orthorhombic Li$_3$Au$_2$I$_5$ (C222$_1$, no. 20) was studied in r2SCAN+rVV10, where its calculated energy gap equals 2.57 eV.
Within HSE06, Cu2O (Pn-3m) is found to have a total magnetic moment per atom of 0.00 μB/atom.
hexagonal HfCoSn (P$\bar{6}$2m, no. 189) was studied in r2SCAN, where its Fermi velocity equals 3.58 10⁵ m/s.
hexagonal Rb$_2$BaAu$_3$Sb$_3$ (P6$_3$/mcm, no. 193) was studied in r2SCAN+rVV10, where its calculated density equals 7.24 g/cm³, its formation energy ΔE$_{cp}$ relative to the most competing phases equals 44 meV/atom, its cohesive energy (E$_{coh}$) equals 3.25 eV/atom and its total DOS at the Fermi energy equals 0.47 per eV per atom.
orthorhombic CsNbMoO$_6$ (Ima2, no. 46) was studied in r2SCAN, where its hydrostatic piezoelectric charge coefficient equals 1.6 pC/N, its minimum principal piezoelectric strain coefficient for a field along the polar axis equals -26.3 pC/N, its largest shear component of the piezoelectric tensor d$_{ij}$ equals 139.7 pC/N and its maximum thickness-shear mode (TSM) coupling k² equals 45.3 %.
Within r2SCAN with independent particles and HSE06's gap, at long wavelengths, monoclinic TiNbSbO$_6$ (Cc, no. 9) is found to have a zero-frequency birefringence at the independent-particle level of 0.072 and an index of refraction n(λ → ∞) at the independent-particle level of 2.33.
YOBr (R-3m) was studied in HSE06, where its calculated energy gap equals 4.88 eV.
Within self-consistent phonons (a learned potential corrected by PBEsol, on DFT's structure as the potential relaxed it when warm), monoclinic PbBr$_2$ (P2$_1$/m, no. 11) (temperature: 300) is found to have a lowest static phonon frequency in the supercell at 300 K from SCPH with a PBEsol-corrected machine-learning potential of 16 cm⁻¹, a static SCPH frequency of the lowest cell-doubling mode at 300 K with a PBEsol-corrected potential of 22 cm⁻¹, a lowest static ω$_{opt}$(Γ) (SCPH, 300 K, PBEsol-corrected potential) of 32 cm⁻¹, a SCPH anharmonicity score at 300 K for the structure relaxed by a PBEsol-corrected machine-learned interatomic potential of 0.37, a volume per atom at 300 K (SCPH, PBEsol-corrected ML potential) of 33.47 Å^3/atom and a F$_{vib}$(300 K) from SCPH with a PBEsol-corrected MLIP of -82.9 meV/atom. Experimentally, PbBr2 (Pnma) has a volume of 30.32 Å³/atom (diffraction).
Within r2SCAN+rVV10, GeS (Cmc21) is found to have a total magnetic moment per atom of 0.00 μB/atom.
Within HSE06, orthorhombic CsBa$_2$LuS$_4$ (Cmmm, no. 65) is found to have a calculated energy gap of 2.91 eV.
Within r2SCAN, WC-type TaAs is found to have an electrical resistivity due to phonon scattering at 300 K in the direction of highest conductivity, calculated with r²SCAN of 13.53 uOhm cm, a maximum-to-minimum directional resistivity ratio from the r²SCAN functional of 2.68, a phonon-limited resistivity at 77 K from the Ziman formula (r2SCAN) of 3.30 uOhm cm, a phonon-limited temperature coefficient of resistivity α (r2SCAN, 300 K) of 0.371 % per K, a Drude momentum relaxation time at T = 300 K calculated with r²SCAN of 57.6 fs and a r2SCAN plasma frequency of 1.91 eV.
CsSb2F7 (C2) was studied in r2SCAN, where its calculated density equals 4.22 g/cm³, its formation energy ΔE$_{cp}$ relative to the most competing phases equals 18 meV/atom and its cohesive energy (E$_{coh}$) equals 3.83 eV/atom.
Within r2SCAN+rVV10, tetragonal KNaLi$_{12}$S$_7$ (I4mm, no. 107) is found to have an atomic volume of 16.4 Å^3/atom.
monoclinic NaCrSnS$_4$ (Pm, no. 6) was studied in r2SCANh, where its energy gap at the r²SCANh level equals 1.95 eV and its difference between the direct and fundamental band gaps (r2SCANh) equals 0.36 eV.
3R-NbS2 (R3m) was studied in r2SCAN, where its calculated density equals 4.20 g/cm³, its formation energy ΔE$_{cp}$ relative to the most competing phases equals -22 meV/atom, its cohesive energy (E$_{coh}$) equals 5.33 eV/atom and its total DOS at the Fermi energy equals 0.53 per eV per atom. Experimentally, it has a density of 4.4 g/cm³ (rhombohedral, 298 K). Experimentally, NbS2 (phase not stated) has a cohesive energy of 5.68 eV per atom.
Within HSE06, Cs3LuF6 (Fm-3m) is found to have a calculated direct band gap of 7.68 eV.
tetragonal LiGeBO$_4$ (I$\bar{4}$, no. 82) was studied in r2SCAN, where its total magnetic moment per atom equals 0.00 μB/atom.
orthorhombic CsSrPS$_4$ (Pnma, no. 62) was studied in r2SCAN+rVV10, where its total magnetic moment per atom equals 0.00 μB/atom.
Within PBEsol, hexagonal BaMg$_3$Al$_2$ (P6/mmm, no. 191) is found to have a total magnetic moment per atom of 0.00 μB/atom.
Within an optimally tuned hybrid (PBE-based), NaSnBr3 (R3c) is found to have a tuned amount of Fock exchange in the short range of 43.6 % and a quadratic spread of the Wannier function used to tune the functional of 2.13 Å².
Within r2SCAN, monoclinic ScTaS$_4$ (C2, no. 5) is found to have a calculated density of 4.35 g/cm³.
Within r2SCAN, Na3HgTl (R3m) is found to have an atomic volume of 25.9 Å^3/atom.
Within r2SCAN, CsBC5 (Amm2) is found to have a formation energy of -0.18 eV/atom.
Within r2SCAN, monoclinic FePTe (P2$_1$/c, no. 14) is found to have a high-frequency dielectric constant of 20.40, a min. optical phonon freq. of 114 cm⁻¹, a highest phonon frequency at Γ with the non-analytical term correction of 464 cm⁻¹, a ⟨Z*⟩(Fe) of -5.58 e and a maximum refractive index n over all polarization directions of 4.62.
Ba2PdTiO6 (P3m1) was studied in HSE06, where its calculated energy gap equals 3.80 eV.
tetragonal RbBa$_4$Sb$_3$O (I4/mcm, no. 140) was studied in r2SCAN+rVV10, where its calculated density equals 5.11 g/cm³, its formation energy ΔE$_{cp}$ relative to the most competing phases equals -29 meV/atom and its cohesive energy (E$_{coh}$) equals 3.90 eV/atom.
hexagonal Nb$_2$Ni$_3$Ge (P6$_3$/mmc, no. 194) (element: Ni) was studied in r2SCAN, where its average screening contribution to the Ni 2p3/2 shift equals -0.42 eV.
Within PBE, hexagonal Lu$_3$Al (P$\bar{6}$2m, no. 189) is found to have a formation energy of -0.10 eV/atom.
tetragonal ZnPd(CN)$_4$ (P4$_2$/mcm, no. 132) was studied in r2SCAN, where its high-frequency dielectric constant equals 2.59, its lowest optical phonon frequency at Γ equals 43 cm⁻¹ and its highest phonon frequency at Γ with the non-analytical term correction equals 2287 cm⁻¹.
ScGeS3 (C2/m) was studied in r2SCAN+rVV10, where its calculated density equals 3.23 g/cm³, its formation energy ΔE$_{cp}$ relative to the most competing phases equals 50 meV/atom and its cohesive energy (E$_{coh}$) equals 4.74 eV/atom.
orthorhombic PdGeS$_3$ (Pmma, no. 51) was studied in r2SCAN+rVV10, where its electron band mass equals 0.45 mₑ.
Within r2SCAN, orthorhombic RhIrSn (Pnma, no. 62) is found to have an atomic volume of 15.9 Å^3/atom.